Calculated properties

r²SCAN run on AgZnAl (space group P3m1) finished: elastic constant C11 = 144 GPa, elastic constant C12 = 73.8 GPa, elastic constant C13 = 68.6 GPa, elastic constant C33 = 183 GPa, elastic constant C44 = 30.8 GPa, elastic constant C14 = -10.9 GPa
r²SCAN run on ZrNb4 (space group C2/m) finished: elastic constant C46 = -19.5 GPa
r²SCAN run on CuCd₂P₂O₈ (space group P1̄) finished: elastic constant C44 = 29.8 GPa, elastic constant C55 = 26.5 GPa, elastic constant C66 = 42.2 GPa, elastic constant C14 = -22.5 GPa, elastic constant C15 = 24.1 GPa, elastic constant C16 = -14.0 GPa
r²SCAN run on DyVO4 (space group I41/amd) finished: elastic constant C11 = 265 GPa, elastic constant C12 = 50.8 GPa, elastic constant C13 = 90.6 GPa, elastic constant C33 = 331 GPa, elastic constant C44 = 49.8 GPa, elastic constant C66 = 18.2 GPa; vs measured: C11 = 242 GPa (tetragonal I4_1/amd, 298 K, Brillouin scattering), C12 = 50 GPa, C66 = 15 GPa (tetragonal I4_1/amd, 298 K, Brillouin scattering)
r²SCAN run on InSr₂F₇ (space group P2₁/c) finished: elastic constant C44 = 37.7 GPa, elastic constant C55 = 43.2 GPa, elastic constant C66 = 41.8 GPa, elastic constant C15 = -1.2 GPa, elastic constant C25 = -1.5 GPa, elastic constant C35 = 2.1 GPa
r²SCAN run on Sr2NiAl4Ge2 (space group I4/mmm) finished: elastic constant C11 = 148 GPa, elastic constant C12 = 31.0 GPa, elastic constant C13 = 27.2 GPa, elastic constant C33 = 88.6 GPa, elastic constant C44 = 43.7 GPa, elastic constant C66 = 60.2 GPa
r²SCAN run on GaAg₃Mg₄ (space group P4/mmm) finished: elastic constant C11 = 80.1 GPa, elastic constant C12 = 60.9 GPa, elastic constant C13 = 59.5 GPa, elastic constant C33 = 77.3 GPa, elastic constant C44 = 53.6 GPa, elastic constant C66 = 46.1 GPa
r²SCAN run on GaFeCo₂ (space group P4/mmm) finished: elastic constant C11 = 360 GPa, elastic constant C12 = 81.9 GPa, elastic constant C13 = 159 GPa, elastic constant C33 = 258 GPa, elastic constant C44 = 151 GPa, elastic constant C66 = 64.0 GPa
r²SCAN run on Zn₆Mg₅Sr₃ (space group Immm) finished: elastic constant C44 = 22.4 GPa, elastic constant C55 = 40.6 GPa, elastic constant C66 = 20.5 GPa
r2SCAN+rVV10 run on BiAsS₃ (space group Pnma) finished: elastic constant C44 = 9.7 GPa, elastic constant C55 = 8.1 GPa, elastic constant C66 = 22.0 GPa
r²SCAN run on Sn₃La₄ (space group I4̄3d) finished: elastic constant C11 = 98.3 GPa, elastic constant C12 = 23.5 GPa, elastic constant C44 = 23.7 GPa
r²SCAN run on Ru₃Mo (space group Imm2) finished: elastic constant C11 = 526 GPa, elastic constant C12 = 195 GPa, elastic constant C13 = 219 GPa, elastic constant C22 = 608 GPa, elastic constant C23 = 189 GPa, elastic constant C33 = 538 GPa
r2SCAN+U run on VNbCa₂O₆ (space group P2₁/c) finished: elastic constant C44 = 108 GPa, elastic constant C55 = 88.2 GPa, elastic constant C66 = 101 GPa, elastic constant C15 = 5.4 GPa, elastic constant C25 = 0.4 GPa, elastic constant C35 = 3.0 GPa
r²SCAN run on AuAg₂Ca₃ (space group Cmmm) finished: elastic constant C44 = 20.1 GPa, elastic constant C55 = 19.8 GPa, elastic constant C66 = 10.6 GPa
r²SCAN run on VCrFe (space group P4/nmm) finished: elastic constant C11 = 283 GPa, elastic constant C12 = 55.8 GPa, elastic constant C13 = 55.7 GPa, elastic constant C33 = 291 GPa, elastic constant C44 = 90.7 GPa, elastic constant C66 = 98.9 GPa
r²SCAN run on Ca2MgPd3 (space group R-3m) finished: elastic constant C11 = 132 GPa, elastic constant C12 = 49.3 GPa, elastic constant C13 = 50.5 GPa, elastic constant C33 = 135 GPa, elastic constant C44 = 19.9 GPa, elastic constant C14 = 5.6 GPa
r²SCAN run on Nb3V2W2 (space group C2/m) finished: elastic constant C11 = 304 GPa, elastic constant C12 = 158 GPa, elastic constant C13 = 171 GPa, elastic constant C22 = 317 GPa, elastic constant C23 = 163 GPa, elastic constant C33 = 298 GPa
r²SCAN run on RhPd₂Ge (space group Fmmm) finished: elastic constant C11 = 244 GPa, elastic constant C12 = 137 GPa, elastic constant C13 = 150 GPa, elastic constant C22 = 254 GPa, elastic constant C23 = 159 GPa, elastic constant C33 = 289 GPa
r2SCAN+rVV10 run on C₁₀H₁₄CuN₄O₁₂ (space group P1̄) finished: elastic constant C24 = 3.3 GPa, elastic constant C25 = 3.4 GPa, elastic constant C26 = 9.5 GPa, elastic constant C34 = -4.0 GPa, elastic constant C35 = 15.1 GPa, elastic constant C36 = 8.6 GPa
r²SCAN run on IrRh₄Fe (space group Pmmm) finished: elastic constant C44 = 147 GPa, elastic constant C55 = 69.0 GPa, elastic constant C66 = 184 GPa
r2SCAN+rVV10 run on La3GeSb (space group Cmcm) finished: elastic constant C44 = 25.5 GPa, elastic constant C55 = 32.9 GPa, elastic constant C66 = 38.6 GPa
r²SCAN run on BiLaO₃ (space group C2/c) finished: elastic constant C11 = 88.5 GPa, elastic constant C12 = 24.0 GPa, elastic constant C13 = 48.9 GPa, elastic constant C22 = 59.0 GPa, elastic constant C23 = 37.2 GPa, elastic constant C33 = 117 GPa
r²SCAN run on OsInSr₂O₆ (space group P2₁/c) finished: elastic constant C46 = 0.6 GPa
r²SCAN run on NiV₂Si (space group P4/mmm) (remark: elastically unstable) finished: elastic constant C11 = 191 GPa, elastic constant C12 = 217 GPa, elastic constant C13 = 130 GPa, elastic constant C33 = 317 GPa, elastic constant C44 = 128 GPa, elastic constant C66 = 120 GPa